{"compound": "CsCl-type TmCd", "method": "HSE06+D3", "bulk modulus [GPa]": 72}
{"compound": "alpha-antimony tritelluride", "experiment": "bulk modulus 30.2 GPa (powder, high-pressure X-ray diffraction)", "method": "optB88-vdW", "bulk modulus [GPa]": 27}
{"compound": "terbium iron garnet", "space_group": "Ia-3d, No. 230", "method": "rVV10", "bulk modulus [GPa]": 153}
{"compound": "rock-salt lead sulphide", "experiment": "bulk modulus 58.6 GPa (galena, 298 K, adiabatic, from single-crystal constants)", "method": "rVV10", "bulk modulus [GPa]": 56}
{"compound": "SrIn2As2", "space_group": "P6_3/mmc, No. 194", "method": "DFT-PBEsol", "bulk modulus [GPa]": 49}
{"compound": "titanium aluminum carbide 312 MAX phase", "experiment": "bulk modulus 165 GPa (295 K)", "method": "vdW-DF-cx", "bulk modulus [GPa]": 166}
{"compound": "chalcopyrite silver gallium diselenide", "space_group": "I-42d, No. 122", "experiment": "bulk modulus 59.8 GPa (chalcopyrite)", "method": "SCAN", "bulk modulus [GPa]": 59}
{"compound": "brucite magnesium dihydroxide", "experiment": "bulk modulus 39.6 GPa (brucite (CdI2-type, trigonal), 300 K, synchrotron powder X-ray diffraction under pressure)", "method": "PBE, Reuss's bound, as under hydrostatic pressure", "bulk modulus [GPa]": 28}
{"compound": "europium hexaboride", "space_group": "Pm-3m, No. 221", "experiment": "bulk modulus 167 GPa (200 K, from elastic constants)", "method": "revPBE", "bulk modulus [GPa]": 146}
{"compound": "antifluorite magnesium germanide", "experiment": "bulk modulus 54.6 GPa (Voigt average from measured stiffnesses)", "method": "DFT (LDA)", "bulk modulus [GPa]": 56}
{"compound": "orthorhombic cobalt monophosphide", "method": "vdW-DF-cx", "bulk modulus [GPa]": 210}
{"compound": "lithium metagermanate", "space_group": "Cmc2_1, No. 36", "method": "BLYP", "bulk modulus [GPa]": 64}
{"compound": "γ-germanium(IV) nitride", "experiment": "bulk modulus 322 GPa (laser ultrasonics)", "method": "PBEsol, Reuss's bound at 300 K, on the crystal relaxed again in that", "bulk modulus [GPa]": 224}
{"compound": "zinc-blende cuprous chloride", "space_group": "F-43m, No. 216", "experiment": "bulk modulus 39.3 GPa (sphalerite)", "method": "vdW-DF-cx", "bulk modulus [GPa]": 59}
{"compound": "AlB2-type ScB2", "space_group": "P6/mmm", "experiment": "bulk modulus 196 GPa (powder, high-pressure X-ray diffraction)", "method": "r2SCAN+D4", "bulk modulus [GPa]": 201}
{"compound": "Pb", "space_group": "Fm-3m", "experiment": "bulk modulus 45.8 GPa (293 K, typical value)", "method": "r2SCAN+D3", "bulk modulus [GPa]": 47}
{"compound": "rock-salt europium(II) selenide", "space_group": "Fm-3m, No. 225", "experiment": "bulk modulus 52 GPa (298 K)", "method": "PBE0", "bulk modulus [GPa]": 44}
{"compound": "skutterudite cobalt triarsenide", "space_group": "Im-3, No. 204", "experiment": "bulk modulus 101 GPa (skutterudite)", "method": "HSE06+D3", "bulk modulus [GPa]": 140}
{"compound": "K", "space_group": "Im-3m", "experiment": "bulk modulus 3.2 GPa (300 K)", "method": "optB86b-vdW", "bulk modulus [GPa]": 4}
{"compound": "platinum diarsenide", "space_group": "Pa-3, No. 205", "experiment": "bulk modulus 224 GPa (cubic pyrite, powder, synchrotron X-ray diffraction in diamond anvil cell)", "method": "OFR2", "bulk modulus [GPa]": 152}
{"compound": "rock-salt europium(II) oxide", "experiment": "bulk modulus 92 GPa", "method": "B3LYP", "bulk modulus [GPa]": 89}
{"compound": "rock-salt tin monotelluride", "space_group": "Fm-3m, No. 225", "experiment": "bulk modulus 42 GPa (rock-salt)", "method": "OFR2", "bulk modulus [GPa]": 49}
{"compound": "CaTiSiO5", "space_group": "C2/c", "experiment": "bulk modulus 131.4 GPa (titanite A2/a, isothermal, high-pressure A2/a phase, fit to data above 3.6 GPa, K' fixed at 4, high-pressure X-ray diffraction)", "method": "rVV10", "bulk modulus [GPa]": 127}
{"compound": "corundum-type titanium sesquioxide", "experiment": "bulk modulus 208 GPa", "method": "optB86b-vdW", "bulk modulus [GPa]": 225}
{"compound": "Mg10Si3O14(OH)4", "space_group": "Pnn2, No. 34", "experiment": "Mg10Si3O14(OH)4 (superhydrous phase B, Pnnm): bulk modulus 142.6 GPa (300 K, pressure derivative 5.8, quartz pressure standard, diamond anvil cell compression)", "method": "revPBE+D3", "bulk modulus [GPa]": 144}
{"compound": "alpha-iron sesquioxide", "experiment": "bulk modulus 207 GPa (hematite)", "method": "r2SCAN+D3", "bulk modulus [GPa]": 214}
{"compound": "NbSe3", "space_group": "P21/m", "method": "rev-vdW-DF2", "bulk modulus [GPa]": 45}
{"compound": "rutile germanium oxide", "space_group": "P4_2/mnm, No. 136", "experiment": "bulk modulus 265 GPa (rutile type, K' fixed at 4, high-pressure X-ray diffraction)", "method": "BLYP", "bulk modulus [GPa]": 180}
{"compound": "rock-salt europium monosulfide", "experiment": "bulk modulus 60 GPa", "method": "PET-OMat, Reuss's bound at 300 K, on a structure that the potential relaxed and DFT didn't", "bulk modulus [GPa]": 48}
{"compound": "scheelite-type BaWO4", "space_group": "I41/a", "experiment": "bulk modulus 57 GPa", "method": "PBE+U, under hydrostatic pressure", "bulk modulus [GPa]": 55}
{"compound": "perovskite KMgF3", "space_group": "Pm-3m", "experiment": "bulk modulus 75.1 GPa (adiabatic)", "method": "PET-OMat, Reuss's bound at 300 K, on a structure that the potential relaxed and DFT didn't", "bulk modulus [GPa]": 61}
{"compound": "L12 Zr3Al", "method": "BLYP", "bulk modulus [GPa]": 92}